Calculated properties

formula; symmetry; case; method; remark; result; measured
LiBiO₃; R-3c, no. 167; -; r2SCAN+rVV10; doubtful: it includes the strain energy of another functional's geometry; energy of formation -1.39 eV/atom; -
NiZnV₂O₇; C2, no. 5; -; PBE+U; -; largest spin moment on one atom 1.790 μB; -
SrAl₂TiO₆; Imm2, no. 44; pressurized to 3 GPa; GGA-PBE; -; "lattice constant a 5.391 Å; lattice constant b 7.401 Å; lattice constant c 5.125 Å; density 4.636 g/cm³; mean distance to the nearest neighbour 1.921 Å"; -
Pb₃C₂Ge; P3m1, no. 156; -; AM05; -; density of states within about 0.2 eV of the Fermi level 0.224 states/eV per atom; -
Ga₃AlB₂N₆; Cm, no. 8; -; LDA; doubtful: it includes the strain energy of another functional's geometry; energy of formation -0.66 eV/atom; -
Mo₂SSe₂Te; P3m1, no. 156; ε_biax = +1.5% in the (0001) plane, all other strains zero; PBE+D3(BJ); -; "hole mass (harmonic mean over directions) 0.904 m_e; energy relative to the unstrained cell 5.703 meV/atom; mean in-plane stress, positive in tension 3.120 GPa"; -
SnBiSbTe₄; -; 2D slab; GGA-PBE; -; ionization energy 4.90 eV; -
HfGeO₄; P4/mmm, no. 123; same cell size and shape as HfZrO₄; GGA-PBE; -; calculated band gap 0.00 eV; -
Ga; Fmmm, no. 69; -; PBE+D3(BJ); -; density of states within about 0.4 eV of the Fermi level 0.349 states/eV per atom; -
TaSiC₂; P3m1, no. 156; P3m1 chemical order, 25% hetero-pairs; TPSS; doubtful: it includes the strain energy of another functional's geometry; energy of formation -0.05 eV/atom; -
TiSi₂O₆; C2, no. 5; -; GGA-PBEsol; doubtful; mean electron mass 5.70 m_e; -
CoPdSi₄; R-3m, no. 166; -3% [0001] uniaxial strain, lateral dimensions fixed; r²SCAN; -; "mean distance to the nearest neighbour 2.299 Å; shortest distance from Co to its first shell of neighbours 2.193 Å; longest distance from Co to its first shell of neighbours 2.339 Å"; -
Si2N2O; Cmc21; at 4 GPa; HSEsol; -; calculated smallest direct gap 6.774 eV; -
Sr₂RuSnO₆; P4/mmm, no. 123; -; GGA-PBE; -; "lattice constant a 4.011 Å; lattice constant c 8.199 Å; density 6.181 g/cm³; mean distance to the nearest neighbour 2.170 Å"; -
zinc-blende SiGe; F-43m; +1.2% biaxial strain in the (110) plane; GFN1-xTB (tight binding); without LO-TO splitting; top optical phonon 327 cm-1; Si0.5Ge0.5 (diamond-type random alloy, Fd-3m): highest zone-centre phonon 490 cm⁻¹ (film, 300 K, Raman scattering)
Mg₃Se₂S; Cmc2₁, no. 36; (010) biaxial strain, ε = +1.5%; HSE06@PBE; -; calculated smallest direct gap 3.764 eV; -
Cd₂SeTe; Pmn2₁, no. 31; shear strain of +6.75% between the [001] and [100] directions; r²SCAN; -; "energy relative to the unstrained cell 5.465 meV/atom; shear stress 0.807 GPa"; -
CrBr₃; -; 2D slab; HSEsol; -; net moment 0.75 μB/atom; -
SnPbZrTiO₆; Imm2, no. 44; (001) biaxial strain, ε = +2.4%; PET-OMAD-S (machine-learned potential); -; "energy relative to the unstrained cell 8.963 meV/atom; mean in-plane stress, positive in tension 4.687 GPa"; -
CoAg; P-6m2, no. 187; ferromagnetic order; GGA-PBEsol; -; "lattice constant a 2.668 Å; lattice constant c 4.469 Å; density 10.06 g/cm³; mean distance to the nearest neighbour 2.668 Å"; -
HfMnGa2; Cmmm; -; PET-OMat-S (machine-learned potential); without LO-TO splitting; top optical phonon 214 cm-1; -
L12 FePd₃; Pm-3m, no. 221; -; EAM (force field); -; volume 14.0 Å³/atom; -
Ge₇Se₆Te; C2/m, no. 12; -; PET-OMat-S (machine-learned potential); -; volume 23.4 Å³/atom; -
Sr₂IrNiO₆; I4/m, no. 87; -; PBE+U; -; net moment 0.00 μB/atom; -
Rh₂As; Fm-3m, no. 225; -; r²SCAN; -; "density of states within about 0.2 eV of the Fermi level 0.344 states/eV per atom; mean Fermi velocity 8.139 10⁵ m/s; shear modulus (Hill average) 77.34 GPa; Young's modulus (Hill average) 206.7 GPa; elastic constant C11 382.1 GPa; elastic constant C12 124.9 GPa"; -
GeSi₃; P3m1, no. 156; (10-10) biaxial strain, ε = +1%; SevenNet-0 (machine-learned potential); -; "energy relative to the unstrained cell 2.008 meV/atom; mean in-plane stress, positive in tension 1.482 GPa"; -
MoS₂; -; 2D slab, biaxial strain ε_∥ = +2%; GGA-PBE; -; "energy relative to the unstrained cell 9.744 meV/atom; mean in-plane stress, positive in tension 2.635 N/m"; -
CdZn3S3Se; Cm; +1.6% biaxial strain in the (001) plane; GGA-PBE; -; "lattice constant a 15.01 Å; lattice constant b 4.034 Å; lattice constant c 6.859 Å; density 4.410 g/cm³; mean distance to the nearest neighbour 2.404 Å; shortest distance from Se to its first shell of neighbours 2.502 Å"; -
ScBi₂FeO₆; R3, no. 146; -; LAK; doubtful; mean electron mass 4.00 m_e; -
Mn₅Ga₃B; P6₃/mcm, no. 193; -; GGA-PBE; -; energy of formation -0.12 eV/atom; -
TlBiMo₂O₆; Pmm2, no. 25; (100) biaxial strain, ε = +3%; LDA; -; density of states within about 0.2 eV of the Fermi level 0.329 states/eV per atom; -
TiZr₃O₈; C222, no. 21; -; MACE-MPA-0+D3(BJ) (machine-learned potential); -; lowest optical phonon at the zone centre (negative if imaginary) 75.28 cm⁻¹; -